Calculated properties

InScN2 (P-4m2, no. 115), -2% biaxial strain in the (001) plane by PBEsol -> mean atomic volume 14.6 Å3/atom
Ba2ZnWO6 (Fm-3m), at 4 GPa by PBEsol (remark: without LO-TO splitting) -> highest Γ-point phonon frequency 834 cm⁻¹ [experiment: Ba2ZnWO6 (Fm-3m) at ambient pressure: highest zone-centre phonon = 822 cm⁻¹ (powder, Raman)]
w-AlN, at 2 GPa by PBEsol -> volume strain ε_V -0.970 %
GaScN2 (P3m1, no. 156) by LDA -> formation energy -1.36 eV/atom
α-GaN, -2.25% biaxial strain in the (0001) plane, other dimensions held by PBE -> computed bandgap energy 2.15 eV [experiment: unstrained GaN (P63mc): band gap = 3.45 eV (298 K, direct)]
AgRh (P3m1, no. 156) by PBEsol -> ab-plane electron-phonon resistivity at room temperature 11.36 μΩ cm, c-axis electron-phonon resistivity at room temperature 17.14 μΩ cm, electron-phonon mass enhancement parameter λ 0.291, electron mean free path (EMFP) at room temperature 7.624 nm
zinc blende ZnS (F-43m, no. 216) by PET-OMAD-S (machine-learned potential) -> longitudinal wave velocity of the polycrystalline aggregate 5.348 km/s, polycrystalline shear wave velocity 2.819 km/s, Debye temperature from elastic constants 350.3 K [experiment: longitudinal speed of sound = 5.4 km/s (from the elastic moduli and density), transverse speed of sound = 2.78 km/s (from the shear modulus and density), Debye temperature = 352 K (sphalerite, 77 K)]
Mo2CAl (P-6m2, no. 187) by PBEsol -> computed bandgap energy 0.00 eV
Al2CuIr (P-6m2, no. 187) by LDA -> mean atomic volume 13.5 Å3/atom
ZnHgSe2 (R3m, no. 160) by Stillinger-Weber (force field) -> mean atomic volume 25.3 Å3/atom
Al2InP2As (P3m1, no. 156) by rSCAN -> computed direct gap E_g,dir 1.617 eV
TiHf3N4 (Pm-3m, no. 221) by r²SCAN -> mean atomic volume 11.2 Å3/atom
rhombohedral TaBiBa2O6 by HSE06@PBE -> computed direct gap E_g,dir 3.693 eV [experiment: TaBiBa2O6 (R-3): band gap = 3.2 eV (film, 40 nm, optical absorption)]
w-BN (P63mc) by PBEsol -> mean atomic volume 5.9 Å3/atom [experiment: BN (F-43m): volume = 5.91 Å³/atom (diffraction)]
LiSr (Pm-3m, no. 221) by LDA -> computed bandgap energy 0.00 eV
monteponite (CdO) by LDA -> mean atomic volume 12.6 Å3/atom [experiment: volume = 12.94 Å³/atom (diffraction)]